1. barium calcium tungsten oxide (Ba₂CaWO₆) (space group #87), +2.4% isotropic strain within the (110) plane: DFT (PBE) volume 15.7 Å³ per atom; vs observed: unstrained Ba2CaWO6 (I4/m): volume 14.81 Å³/atom (diffraction)